PW91 predicts that tetragonal Zr3TiLi4 (space group I4mm, no. 107) has a bulk modulus of 32 GPa. DFT (PBEsol) predicts that monoclinic AlInPAs (space group Pm, no. 6) has a bulk modulus of 70 GPa. BLYP gives rock-salt TaC (space group Fm-3m) a bulk modulus of 300 GPa. In the lab, it shows a bulk modulus of 330 GPa (298 K, isothermal). DFT-LDA predicts that tetragonal In4SbAsP2 (space group P-42m, no. 111) has a bulk modulus of 60 GPa. DFT (PBEsol) gives cubic Nb4Co4Sn3Pb (space group P-43m, no. 215) a bulk modulus of 170 GPa. rigid-ion Morse (force field) gives monoclinic BaSr2Co3O6 (space group C2, no. 5) a bulk modulus of 71 GPa. DFT (PBEsol) gives cubic Y4MgZnS8 (space group F-43m, no. 216) a bulk modulus of 69 GPa. DFT (PBEsol) gives hexagonal KSn2AsBr2 (space group P-6m2, no. 187) a bulk modulus of 32 GPa. PET-OMat-S (machine-learned potential) gives tetragonal Co2NiRhAg4Cu8 (space group P4mm, no. 99) a bulk modulus of 133 GPa. PET-OMAD-S (machine-learned potential) predicts that monoclinic Mo3GeSi5 (space group Cm, no. 8) has a bulk modulus of 196 GPa. DFT (PBEsol) gives rhombohedral LiAg3H4F8 (space group R-3m, no. 166) a bulk modulus of 43 GPa. PET-OMAD-S (machine-learned potential) predicts that YCu (space group Pm-3m) has a bulk modulus of 72 GPa. Measurements on it find a bulk modulus of 70.1 GPa (single crystal, from measured single-crystal elastic constants).